Calculated properties

trigonal Al3NPAs in P3m1 was studied in GGA-PBEsol, where its heat of formation equals -0.50 eV/atom. Within GGA-PBEsol, Li4BaP2 in I41/amd is found to have a bulk modulus B of 30 GPa. Within WC, a (101)-oriented surface of tetragonal diplatinum silicide (9.8 Å thick film) is found to have a DOS near EF (about ±0.2 eV) of 0.279 states/eV per atom. Within PBE+D3(BJ), hexagonal MoTiS2Te2 in P-6m2 is found to have a bulk modulus B of 54 GPa. A (010)-oriented surface of orthorhombic titanium niobium germanide TiNbGe4 in Amm2 (9.3 Å thick film) was studied in GGA-PBE, where its average nearest-neighbor distance ⟨dNN⟩ equals 2.615 Å, its z_max − z_min of the slab's atomic positions equals 7.660 Å and its shortest interatomic distance equals 2.535 Å. The (11-20) surface of Cd2SeTe in P3m1 (9.1 Å film) was studied in GGA-PBE, where its average nearest-neighbor distance ⟨dNN⟩ equals 2.685 Å, its z_max − z_min of the slab's atomic positions equals 7.564 Å and its shortest interatomic distance equals 2.610 Å. A (100)-oriented surface of tetragonal lithium zinc thiophosphate (LiZnPS4) in I-4 (5.7 Å thick film) was studied in GGA-PBEsol, where its ionization potential (IP) equals 6.32 eV. Within r2SCANh, neutral interstitial lithium (Li_{i}) in 3C-silicon carbide (54-atom supercell) (remark: doubtful) is found to have a cell spin magnetic moment of 0.250 μ_B and a largest single-site spin moment (m_max) of 0.004 μ_B. Within GGA-PBEsol, SrCaPt2Cd in Imm2 is found to have an atomic volume of 23.0 Å³/atom. Within GGA-PBEsol, monoclinic Pt-Au-Ag compound Pt2AuAg in C2/m is found to have an atomic volume of 15.8 Å³/atom. An ultrathin sheet of trigonal ZrSSe in P-3m1 (3 ML) was studied in HSE (remark: doubtful), where its CBM depth below vacuum equals 5.09 eV. In the lab, SnO (P4/nmm) shows a smallest direct gap of 2.5 eV. Within r2SCAN+rVV10, orthorhombic tin monoxide (SnO) in Pmn2_1 is found to have a calculated direct gap Eg,dir of 2.155 eV. Within LDA, an ultrathin sheet of graphite (carbon) in P6_3/mmc (3 ML) is found to have a cleavage energy of 0.18 J/m². A (001)-oriented surface of monoclinic hafnium tin oxide HfSnO4 in P2_1/c (10.7 Å thick film) was studied in r²SCAN, where its ionization potential (IP) equals 6.97 eV. As measured, bulk AlSb (F-43m) has a band gap of 1.6 eV. Within rVV10, a (110)-oriented surface of cubic aluminum antimonide (AlSb) in F-43m (11.0 Å thick film) is found to have a calculated band-gap energy of 0.69 eV. A neutral aluminum-on-scandium antisite defect (Al_{Sc}) in orthorhombic AlScCS in Pmm2 (32-atom host supercell, chemical potentials taken from the elemental phases) was studied in GGA-PBEsol (remark: doubtful: it includes the strain energy of another functional's geometry), where its formation enthalpy equals 0.87 eV. An antimony substitutional (Sb_{Se}) in t-selenium (3.7% Sb doping, +1.6% biaxial strain in the (0001) plane) was studied in GGA-PBEsol (remark: doubtful), where its cell spin magnetic moment equals 0.147 μ_B and its largest single-site spin moment (m_max) equals 0.022 μ_B. cubic Co-Au compound Co3Au in Pm-3m was studied in MACE-MPA-0 (machine-learned potential), where its Hill-averaged shear modulus GH equals 83.72 GPa, its Hill Young's modulus EH equals 217.5 GPa, its frequency of the highest optical mode at Γ in the computed cell equals 199.8 cm⁻¹, its alloy formation energy referenced to the Fm-3m phases of gold and cobalt equals 181.7 meV per atom, its Voigt-Reuss-Hill Poisson ratio ν_VRH equals 0.299 and its aggregate compressional wave velocity VP equals 4.883 km s⁻¹. A neutral P vacancy in Y2PF3 in Cmmm (24-atom cell) was studied in r²SCAN (remark: doubtful: the moment doesn't fit the electron count, so bands are partly filled on this k-mesh), where its cell spin magnetic moment equals 0.776 μ_B and its largest single-site spin moment (m_max) equals 0.118 μ_B. In experiments on MgO (Fm-3m), the electron affinity is 1 eV. Within PBE+D3, a (001)-oriented surface of rock-salt magnesium oxide (4.2 Å thick film) is found to have a CBM depth below vacuum of 1.48 eV. In the lab, Ir3W (P63/mmc) shows a volume of 14.35 Å³/atom (diffraction). Within GGA-PBEsol, D019 Ir3W is found to have an atomic volume of 14.3 Å³/atom. Within rev-vdW-DF2, an ultrathin sheet of trigonal lead zirconium bromide PbZrBr6 in P312 (2 ML) is found to have a CBM depth below vacuum of 4.43 eV. A neutral vacancy on the nitrogen sublattice (V_{N}) (next to 2 Ta) in monoclinic NbTa3N4O4 in Cm (36-atom supercell) was studied in r²SCAN, where its average outward relaxation of the first-neighbor shell around the defect equals 0.045 Å and its largest host-atom relaxation distance equals 0.300 Å. triclinic Al9Ga3O16N2 in P1 (pair in the far arrangement) was studied in r2SCAN+D3(BJ), where its cell spin magnetic moment equals 2 μ_B and its largest single-site spin moment (m_max) equals 0.611 μ_B.